{"formula": "cubic LiVOsSn", "sg": "F4̄3m, cubic", "case": "on the lattice of LiNbOsSn", "xc": "optB88-vdW", "calculated minimum vertical band gap [eV]": 0.736}
{"formula": "monoclinic Cd₃AlGa₂Bi₃Te₃", "sg": "Cc, monoclinic", "xc": "r2SCAN+D4", "energy measured from that of the Cm ordering with an unlike-pair fraction of 67% [meV/atom]": -0.297}
{"formula": "paraguanajuatite (Bi₂Se₃)", "xc": "B3PW91", "calculated bandgap [eV]": 1.29, "observed": "band gap = 0.27 eV (tetradymite, 298 K)"}
{"formula": "tetragonal TiWSi₄", "sg": "P4/nmm, tetragonal", "xc": "PBEsol", "near-Fermi-level density of states (DOS, window half-width ≈ 0.4 eV) [states/eV per atom]": 0.388}
{"formula": "triclinic C₆H₃F₅O₃Se", "sg": "P1̄, triclinic", "case": "at 1.5 GPa", "xc": "HSE06+D3(BJ)", "frequency of the lowest Γ-point optical mode (negative values denote imaginary frequencies) [cm⁻¹]": 19.90}
{"formula": "orthorhombic Ba₂ZnO₃", "sg": "Immm, orthorhombic", "case": "+1% uniaxial strain along [100]", "xc": "PBEsol+D3(BJ)", "calculated minimum vertical band gap [eV]": 0.868}
{"formula": "orthorhombic Li₃ClI₂", "sg": "Imm2, orthorhombic", "xc": "N12-SX", "calculated bandgap [eV]": 5.20}
{"formula": "orthorhombic MnMoAs₂", "sg": "Pmn2₁, orthorhombic", "case": "spins up-down-up-down", "xc": "N12", "magnetization M [μB/atom]": 0.00}
{"formula": "cubic Cs₂MnFeC₆N₆", "sg": "Fm3̄m, cubic", "xc": "PBEsol", "bulk modulus [GPa]": 90}
{"formula": "enargite-type Cu₃PSe₄", "case": "+3% uniaxial strain along [100]", "xc": "evGW0@r2SCAN", "remark": "doubtful: the result may owe much to the strain of another method's geometry", "calculated bandgap [eV]": 0.60, "observed": "unstrained Cu3PSe4 (Pmn21): band gap = 1.35 eV (optical band gap)"}
{"formula": "tetragonal VCoGe₂", "sg": "P4/nmm, tetragonal", "xc": "LDA", "near-Fermi-level density of states (DOS, window half-width ≈ 0.2 eV) [states/eV per atom]": 0.799}
{"formula": "tetragonal WZnSi₂", "sg": "I4̄m2, tetragonal", "case": "on the lattice of WZnAl2", "xc": "PBEsol", "mean distance to the closest neighbouring atom [angstrom]": 2.613, "Si-site bond length averaged over the 12 nearest neighbours [angstrom]": 2.742}
{"formula": "monoclinic Ti₄N₅", "sg": "C2/m, monoclinic", "xc": "PBEsol", "near-Fermi-level density of states (DOS, window half-width ≈ 0.2 eV) [states/eV per atom]": 0.215}
{"formula": "L12 PtCo₃", "case": "-2.4% biaxial strain in the (110) plane", "xc": "PBEsol+DMFT", "largest paramagnetic-state d-shell local moment at long times [Bohr magnetons]": 0.787, "maximum equal-time d-shell moment [Bohr magnetons]": 1.631, "effective mass enhancement": 2.129}
{"formula": "orthorhombic Ti₆Co₄Si₃Ge₃", "sg": "Amm2, orthorhombic", "xc": "SevenNet-0 (machine-learned potential)", "frequency of the lowest Γ-point optical mode (negative values denote imaginary frequencies) [cm⁻¹]": 55.24}
{"formula": "cubic MgAu₂Ga", "sg": "Fm3̄m, cubic", "xc": "LAK", "near-Fermi-level density of states (DOS, window half-width ≈ 0.2 eV) [states/eV per atom]": 0.277, "average electron speed at the Fermi level [10⁵ m/s]": 11.60}
{"formula": "tetragonal LaPtAuGa₂", "sg": "P4/nmm, tetragonal", "xc": "MS-PBEl", "calculated bandgap [eV]": 0.00}
{"formula": "BiCuO2", "sg": "R-3m", "xc": "GAM", "E_f [eV per atom]": -0.79}
{"formula": "triclinic C₃H₅N₉", "sg": "P1̄, triclinic", "case": "+3% biaxial strain in the (001) plane", "xc": "HSEsol", "electron effective mass m* [m0]": 2.10}
{"formula": "rhombohedral PbIn₂SnO₆", "sg": "R3̄, rhombohedral", "xc": "LDA", "remark": "doubtful", "directional harmonic mean hole mass ⟨1/mh*⟩⁻¹ [m0]": 1.663}
{"formula": "hexagonal WS₂", "sg": "P6̄m2, hexagonal", "case": "+0.75% biaxial strain in the (0001) plane", "xc": "HSE06+D3", "remark": "doubtful", "electron effective mass m* [m0]": 0.39}
{"formula": "TiW4", "sg": "I4/m", "xc": "PBEsol+DMFT", "largest paramagnetic-state d-shell local moment at long times [Bohr magnetons]": 0.090, "maximum equal-time d-shell moment [Bohr magnetons]": 1.588, "effective mass enhancement": 1.038}
{"formula": "tetragonal AuBi", "sg": "P4/mmm, tetragonal", "xc": "rSCAN", "near-Fermi-level density of states (DOS, window half-width ≈ 0.2 eV) [states/eV per atom]": 0.414, "average electron speed at the Fermi level [10⁵ m/s]": 11.31}
{"formula": "gamma-Ti₃O₅", "xc": "GFN1-xTB (tight binding)", "remark": "doubtful: the average over energy may be far from the value at the Fermi level itself, and can even change the other way", "near-Fermi-level density of states (DOS, window half-width ≈ 0.4 eV) [states/eV per atom]": 1.383}